Computed values

We ran r2SCAN on Ge48NiTi47 [Pm] and found that its mean atomic volume is 15.9 Å³ per atom.
When Y2BiSbO7 [C2221] is calculated with r2SCAN, the mean atomic volume is 13.7 Å³ per atom.
We ran r²SCAN+D4 on Bi2Po3 [C2/m] and found that its mean atomic volume is 37.6 Å³ per atom.
We ran r2SCAN on LaRu2Si2 [I4/mmm] and found that its mean atomic volume is 17.9 Å³ per atom.
When As16Cd12Mg5Sr7 [P-3m1] is calculated with r²SCAN+rVV10, the mean atomic volume is 24.9 Å³ per atom.
When AsC4HfNb2Ti2 [P63/mmc] is calculated with r2SCAN, the mean atomic volume is 12.2 Å³ per atom.
When BaCuH4LaO [Ama2] is calculated with r2SCAN, the mean atomic volume is 14.8 Å³ per atom.
When Cs2Dy2S3Se [R-3m] is calculated with r²SCAN+rVV10, the mean atomic volume is 29.4 Å³ per atom.
We ran HSE06 on AsK2Na [P63/mmc] and found that its mean atomic volume is 32.6 Å³ per atom.
We ran r2SCAN on B8Cd3O16Sr [P63] and found that its mean atomic volume is 8.9 Å³ per atom.
When CoOs3Si4Y2 [P42/mcm] is calculated with r2SCAN, the mean atomic volume is 16.2 Å³ per atom.
When Ba4Ir11Rh12Tb8 [P2/m] is calculated with r2SCAN, the mean atomic volume is 19.1 Å³ per atom.
When Cu2Se2SiTe [Cc] is calculated with r²SCAN+rVV10, the mean atomic volume is 22.1 Å³ per atom.
We ran r2SCAN on N7Sc2Zr6 [Fm-3m] and found that its mean atomic volume is 12.7 Å³ per atom.
When Rb4ZnTe5 [C2/c] is calculated with r²SCAN+rVV10, the mean atomic volume is 38.6 Å³ per atom.
When Au2Ti2Zn [I4/mmm] is calculated with r2SCAN, the mean atomic volume is 16.3 Å³ per atom.
When Ir3Pd27Y10 [I4/m] is calculated with r2SCAN, the mean atomic volume is 17.1 Å³ per atom.
When CsS5Se4 [P1] is calculated with r²SCAN+rVV10, the mean atomic volume is 29.7 Å³ per atom.
When AlNbNi [F-43m] is calculated with r2SCAN, the mean atomic volume is 15.8 Å³ per atom.
We ran r2SCAN on BeN2Ti [Pna21] and found that its mean atomic volume is 9.6 Å³ per atom.
When GaLa3OS5 [Pnma] is calculated with r2SCAN, the mean atomic volume is 22.0 Å³ per atom. Measurements on GaLa3OS5 (Pnma) find a volume of 21.67 Å³/atom (diffraction).
When CuHf3InPd2Sn2 [P3m1] is calculated with r2SCAN, the mean atomic volume is 20.6 Å³ per atom.
We ran r2SCAN on Co3AlB [Pm-3m] and found that its mean atomic volume is 10.5 Å³ per atom.
We ran r2SCAN on Al2CuRh [P4/mmm] and found that its mean atomic volume is 13.1 Å³ per atom.